First-principles data

With PBE, we obtain for NiPd in Pmmn (AFM, alternating (010) planes) a mass density of 10.34 g/cc and an average distance from each atom to its closest neighbor of 2.559 angstrom.

With PBEsol, we obtain for T2-phase sodium niobate (+0.5% biaxial strain parallel to (100)) a conduction-band effective mass of 0.40 m0.

With r²SCAN, we obtain for Cd2Pb3Se2Te3 in Cm a volume of 36.8 Å³/atom.

With PBEsol, we obtain for gallium (Ga) in Im-3m (remark: doubtful) a structural energy difference relative to the Cmce form of 20.77 meV per atom.

With PBE, we obtain for Sn2CuAu in Imm2 (+3% biaxial strain parallel to (100)) a longest Au bond length in the first coordination shell of 2.944 angstrom and an ε⊥ (normal to the (100) plane) of -3.381 %.

Calculations on Ge3Si in P3m1 with GFN1-xTB (tight binding) yield a softest optical mode frequency at q = 0 (negative if unstable) of 44.75 cm-1.

Calculations on PdPtNi6 in P4/mmm with LDA yield a magnetic moment per atom of 0.57 μB per atom.

Calculations on Cu4AuPd3 in Pmm2 (-1% uniaxial strain parallel to [001]) with PBEsol yield a unit-cell parameter a of 3.837 angstrom, a b of 5.316 angstrom, a c-axis lattice parameter of 5.221 angstrom, a mass density of 12.01 g/cc, an average distance from each atom to its closest neighbor of 2.566 angstrom and a min. Cu–1NN distance of 2.539 angstrom.

Calculations on HfZrNbN3 in I4mm (-1% biaxial strain in the (110) plane) with PBEsol yield a volume of 11.0 Å³/atom.

With SevenNet-l3i5 (machine-learned potential), we obtain for RuZrPb2O6 in Amm2 an E_form of -1.64 eV atom⁻¹.

With optB88-vdW, we obtain for Co2PdFe in P21/m a magnetic moment per atom of 1.54 μB per atom.

Calculations on Fe4Co3Pt in P4/mmm with MACE-MPA-0 (machine-learned potential) yield an elastic stiffness coefficient c44 of 123.9 GPa.

Calculations on PbGe2 in P-3m1 with PET-OMAD-S (machine-learned potential) yield an E_form of 0.20 eV atom⁻¹.

Calculations on SnPbTl2I6 in P4/mmm with PBE yield a volume of 49.9 Å³/atom.

With PET-OMAD-S (machine-learned potential), we obtain for Ti2ZrBa3O9 in Pmm2 (+2% [001] uniaxial strain, lateral dimensions fixed) an elastic strain energy of 2.747 meV per atom and a uniaxial normal stress (compression negative) of 3.098 GPa.

As measured, GaTe0.5Se0.5 (alloy, monoclinic, C2/m) has a band gap of 1.8 eV (nanostructure, photoluminescence). With HSE06@PBE, we obtain for ordered GaTe0.5Se0.5 in P-6m2 (external pressure of 2 GPa) a calculated minimum direct energy gap of 0.868 eV.

Calculations on CaBaAsI in Pmm2 with PBE yield a volume of 47.0 Å³/atom.

Calculations on ZnSnSe2 in P4mm (at the lattice parameters of SnZnS2) with LDA yield a density of states within about 0.2 eV of the Fermi energy of 0.278 states/eV per atom and a ⟨vF⟩ of 5.049 10⁵ m/s.

With r2SCAN+D3(BJ), we obtain for Mo2Nb2S5Se3 in P3m1 (+1.6% biaxial strain parallel to (0001)) a volume of 20.1 Å³/atom.

With PW91, we obtain for Zn2SSe in R3m a volume of 21.7 Å³/atom.

With PET-OMat-S (machine-learned potential), we obtain for ordered Cd0.25Zn0.75S in Pm (-0.8% biaxial strain parallel to (100)) a volume of 21.4 Å³/atom.

Calculations on GeBiSbTe4 in C2/m with PBE (remark: doubtful: the average over energy may be far from the value at the Fermi level itself, and can even change the other way) yield a density of states within about 0.4 eV of the Fermi energy of 0.434 states/eV per atom.

Calculations on ordered TiGa0.5Al0.5 in Pmmm (-1% biaxial strain parallel to (001)) with PBE yield a unit-cell parameter a of 2.796 angstrom, a b of 3.990 angstrom, a c-axis lattice parameter of 5.673 angstrom, a mass density of 5.049 g/cc, an average distance from each atom to its closest neighbor of 2.796 angstrom and a min. Ga–1NN distance of 2.796 angstrom.

With rev-vdW-DF2, we obtain for MgGeTi2O6 in R3 an E_form of -2.77 eV atom⁻¹.